DFT results

Within PET-OMat-S (machine-learned potential), NbCoIrSi2 (I-4m2) is found to have a compression modulus of 203 GPa.
Within PET-OMat-S (machine-learned potential), MoSiGe (P3212) is found to have a compression modulus of 175 GPa.
Within PET-OMat-S (machine-learned potential), LaInAl (P63/mmc) is found to have a compression modulus of 53 GPa.
Within PBEsol, Cd4Se2STe (Pm) is found to have a compression modulus of 50 GPa.
Within PBEsol, ScZr4NbSi4 (P4/m) is found to have a compression modulus of 143 GPa.
RhCu3Al4 (P4/mmm) was studied in MACE-MPA-0 (machine-learned potential), where its compression modulus equals 136 GPa.
Hf2RuZn (Fm-3m) was studied in HSE06, where its compression modulus equals 161 GPa.
Within SevenNet-l3i5 (machine-learned potential), ZrPbO4 (I-4m2) is found to have a compression modulus of 138 GPa.
NaIrSe2 (R3m) was studied in PET-MAD-S 1.6 (machine-learned potential), where its compression modulus equals 61 GPa.
MgPtNiAl (F-43m) was studied in PBEsol, where its compression modulus equals 151 GPa.
Within PET-OMAD-S (machine-learned potential), B2 iron monosilicide (12 GPa) is found to have a compression modulus of 299 GPa. Experiment gives FeSi (Pm-3m) a bulk modulus of 225 GPa (powder, experimental equation of state to 67 GPa).
NaLiSe (P4/nmm) was studied in PET-OMAD-S (machine-learned potential), where its compression modulus equals 31 GPa.
Within SevenNet-0 (machine-learned potential), Ir2RhCu (I-4m2) is found to have a compression modulus of 275 GPa.
Within HSE06, MoNiCu2 (P4mm) is found to have a compression modulus of 182 GPa.
bismuth niobate (BiNbO4) (C2/c) was studied in LC-ωPBE, where its compression modulus equals 157 GPa.
Na2MoO2S2 (C2/c) was studied in PBEsol (remark: doubtful: it relaxed to a cell whose proportions differ from the given one's by over 8%), where its compression modulus equals 11 GPa.